Calculated properties

Task: estimate the HSE result for the (001) Sr6Sc2Al4O15 surface (C2) (top layer a half layer of Sr, then O, from the bulk band edges).
Answer: electron affinity -0.55 eV

Q: What does r²SCAN+rVV10 give for the (011) surface of ZnSb2F12 (P-1) (ending in F over F and F)?
A: The outer atoms move out from slab middle (F) is 1.36 Å.

Task: estimate the r²SCAN+rVV10 with HSE06 band edges result for substitutional selenium on the bromine site (Se_Br) in cesium cadmium bromide (P6_3/mmc).
Answer: emission width at 300 K (electron capture at charge 0) 0.48 eV

Q: What does r²SCAN+rVV10 give for Sb(TeO3)Cl (Pnma)?
A: The layer electron affinity is 2.87 eV, the layer thickness between outermost nuclei is 3.88 Å, the layer spacing in the crystal is 5.58 Å and the shortest contact between layers is 2.79 Å.

Task: estimate the r²SCAN result for the (110) surface of MgPd2PtO6 (Cmmm) (ending in O over PdPt and, on the other side, ending in O over O and MgPd).
Answer: mean surface energy 1.92 J/m² and mean tensile surface stress averaged over directions 3.1 N/m

Q: What does HSE give for the (001) surface of KCdCl3 (Pnma) (ending in Cl over K, from the bulk band edges)?
A: The ionization potential is 7.71 eV.

Q: What does r²SCAN with HSE06 band edges give for substitutional nitrogen on the oxygen site (N_O) in SbO(AsO4) (P2_12_12_1) (4a (0.19, 0.02, 0.81)) (remark: further charges may be stable)?
A: The zero phonon line (hole capture at charge -1) is 2.71 eV, the relaxation energy (hole capture at charge -1) is 1.10 eV, the mean phonon energy (hole capture at charge -1) is 68 meV, the lower bound on the Huang Rhys factor (hole capture at charge -1) is 16.3, the classical barrier to nonradiative capture (hole capture at charge -1) is 0.58 eV and the emission peak if radiative (hole capture at charge -1) is 1.61 eV.

Q: What does r²SCAN+rVV10 with HSE06 band edges give for GeNb2Te4 (P2_1/c)?
A: The n type limit below conduction band is -0.69 eV.

Q: What does r²SCAN+rVV10 with HSE06 band edges give for interstitial antimony (Sb_i) in YSbSe3 (P2_1/m) (remark: further charges may be stable)?
A: The unpaired electrons (charge +3) is 0.00, the unpaired electrons (charge 0) is 1 and the unpaired electrons (charge -1) is 0.00.

Task: estimate the r²SCAN with HSE06 band edges result for F on O's site in CsNaTiO3 (Cmcm) (site 8e at 0.29 0 0, in the growth that favours it most).
Answer: formation energy with Fermi level at valence band top (charge +1) -3.12 eV, formation energy with Fermi level at valence band top (charge 0) 1.12 eV and formation energy with Fermi level at valence band top (charge -1) 7.09 eV

Task: estimate the r²SCAN result for the (10-11) surface of NdRe2 (P63/mmc) (ending in Re over NdRe and, on the other side, ending in NdRe over Nd).
Answer: mean surface energy 1.96 J/m² and mean tensile surface stress averaged over directions 2.7 N/m

Task: estimate the r²SCAN result for the (101) SmPdAl surface (Pnma) (top layer Sm, then Pd).
Answer: tensile surface stress averaged over directions 1.8 N/m

Q: What does r²SCAN with HSE06 band edges give for substitutional fluorine on the oxygen site (F_O) in barium zinc niobate (P-3m1) (Wyckoff site 6i, x = 0.17, y = 0.83, z = 0.68) (remark: further charges may be stable)?
A: The zero phonon line (hole capture at charge 0) is 3.92 eV, the relaxation energy (hole capture at charge 0) is 0.86 eV, the mean phonon energy (hole capture at charge 0) is 77 meV, the lower bound on the Huang Rhys factor (hole capture at charge 0) is 11.2, the classical barrier to nonradiative capture (hole capture at charge 0) is 2.69 eV and the emission peak if radiative (hole capture at charge 0) is 3.05 eV.

Q: What does r²SCAN with HSE06 band edges give for substitutional lithium on the magnesium site (Li_Mg) in magnesium tin nitride (I-42d)?
A: The unpaired electrons (charge +2) is 1, the unpaired electrons (charge +1) is 0.00, the unpaired electrons (charge 0) is 1 and the unpaired electrons (charge -1) is 0.00.

Task: estimate the r²SCAN result for the (0001) Sr2LaMg9 surface (R-3m) (top layer Mg, then Sr).
Answer: work function 3.12 eV

Q: What does r²SCAN give for the (110) Sr2Ru3O8 surface (C2/m) (top layer O, then O and Sr)?
A: The outer atoms move out from slab middle (O) is -0.14 Å.

Task: estimate the HSE result for Ga on Al's site next to Y on Al's site in wurtzite AlN (P63mc).
Answer: binding energy (positive if they attract) (Ga_Al(0) + Y_Al(+1) → Ga_Al–Y_Al(+1)) 0.01 eV and binding energy (positive if they attract) (Ga_Al(0) + Y_Al(0) → Ga_Al–Y_Al(0)) -0.01 eV

Q: What does r²SCAN+U give for the (011) La2Ni2O5 surface (C2/c) (top layer O, then 2 O, from the bulk band edges)?
A: The electron affinity is 2.78 eV.

Q: What does r²SCAN give for the (001) iron monoboride surface (Cmcm) (top layer a half layer of FeB, then FeB)?
A: The surface energy is 3.02 J/m².

Q: What does r²SCAN give for a dilute As impurity in CaAg2Ge2 (I4/mmm) (remark: it replaces Ge; with a chemical potential of -0.09 eV for the replaced atom)?
A: The heat of solution from its element is -0.62 eV.

Task: estimate the r²SCAN with HSE06 band edges result for substitutional europium on the silver site (Eu_Ag) in AgAl3As2Se2 (P-4m2) (under the most favorable growth conditions for the defect) (remark: further charges may be stable).
Answer: formation energy with Fermi level at valence band top (charge +2) 0.92 eV and formation energy with Fermi level at valence band top (charge +1) 0.59 eV

Q: What does PBE0 give for the complex formed by substitutional titanium on the hafnium site and substitutional magnesium on the hafnium site (Ti_Hf–Mg_Hf) in hafnia (Pca2_1)?
A: The transition level above valence band (-2/-3) is 4.59 eV.

Q: What does r²SCAN give for chromium dioxide (Pnma)?
A: The formation energy is -2.11 eV per atom.
In experiments on CrO2 (P42/mnm), the formation enthalpy is -2.07 eV/atom (298 K, thermochemical tables).

Task: estimate the HSE result for the (001) Gd11Y5O24 surface (C2) (top layer GdO3, then 2 Gd, from the bulk band edges).
Answer: ionization potential 5.54 eV

Task: estimate the HSE result for the complex formed by interstitial oxygen and substitutional silicon on the lanthanum site (O_i–Si_La) in A-type lanthana (remark: the host may rearrange around Si_La–O_i(-3)).
Answer: metastable transition level above valence band (-2/-3) 4.43 eV and metastable transition level below conduction band (-2/-3) 0.88 eV

Task: estimate the r²SCAN with HSE06 band edges result for Ho on Cd's site in CdGaON (Pca21) (in equilibrium with the phases into which the crystal would decompose).
Answer: formation energy with Fermi level at valence band top (charge +1) -0.38 eV and formation energy with Fermi level at valence band top (charge 0) 1.25 eV

Task: estimate the r²SCAN result for a small electron polaron in scheelite-type calcium molybdate.
Answer: trapping energy 0.70 eV, level below conduction band 1.69 eV, distortion energy 0.99 eV and hopping barrier 0.29 eV

Q: What does r²SCAN on a learned potential's paths give for oxygen diffusion via vacancies in Ba5SrO6 (C2/m) (ion charge: -2, path: the easiest)?
A: The migration barrier is 0.89 eV.

Q: What does r²SCAN+rVV10 with HSE06 band edges give for Se on As's site in SbAs3Se6 (P21/m) (site 2e at 0.36 0.25 0.95, in the growth that favours it most) (remark: further charges may be stable)?
A: The formation energy with Fermi level at valence band top (charge +1) is 0.33 eV, the formation energy with Fermi level at valence band top (charge 0) is 1.08 eV and the formation energy with Fermi level at valence band top (charge -1) is 1.80 eV.

Q: What does r²SCAN with HSE06 band edges give for C on Si's site in Fe2TiSi (Fm-3m) (in the growth that favours it most)?
A: The formation energy with Fermi level in mid gap is 4.93 eV.

Task: estimate the r²SCAN+rVV10 result for the random-alloy phase of Zn0.511Mg0.489Se (F-43m).
Answer: volume 24.1 Å³ per atom

Task: estimate the r²SCAN on a learned potential's paths result for iridium diffusion via vacancies in fcc iridium (path: the easiest).
Answer: migration barrier 2.66 eV